Computed values

crystal; space group; system; method; remark; calculated band gap [eV]; observed
Bi2O3; P-421c; +0.5% uniaxial strain along [110]; HSE06 hybrid DFT; -; 2.83; unstrained Bi2O3 (β, tetragonal, P-421c): band gap 2.58 eV
AsOI; P-1; -; DD-r2SCANH; -; 2.74; -
Ga3AlP2SbAs; P1; -; HSE06 hybrid DFT; -; 1.04; -
MnMoNb6; Fmmm, #69; -; r2SCAN meta-GGA; -; 0.00; -
MnLaO3; R-3, #148; -; r2SCAN meta-GGA; not the ground state; 0.75; MnLaO3 (orthorhombic perovskite, Pnma): band gap 1.3 eV
Bi2NiCs2; Cmcm, #63; -; r2SCANh; -; 0.93; -
Sn2CuAu2Ni3; Pm, #6; uniaxial [100] strain of +2.4%, laterally clamped; HSE06 hybrid DFT; -; 0.00; -
Zr3InN2; P63/mmc; at 16 GPa; DFT-LDA; -; 0.00; -
Cd6Cs3Rb3AsP5; P31m, #157; -2.25% uniaxial strain parallel to [1-100]; HSE06 hybrid DFT; -; 0.78; -
SrO2; C2/c, #15; strained +2.25% in shear between [010] and [001]; GLLB-SC; -; 5.82; -
Ag7Cu2; P-31m, #162; 3 GPa; HSE06 hybrid DFT; -; 0.00; -
Co3Ru5; Im-3m, #229; -; HISS; -; 0.00; -
Si2H2Cl4; P21/c, #14; -; HSE06+D3(BJ); -; 5.79; -
Ti2SnTe3Se3; P3m1, #156; -; HSE06+D3(BJ); -; 0.00; -
InPt3Mg4; P4/mmm, #123; -; DFT (PBEsol); -; 0.00; -
BaSrCo2O6; P-6m2; -; DFT (PBEsol); -; 0.00; -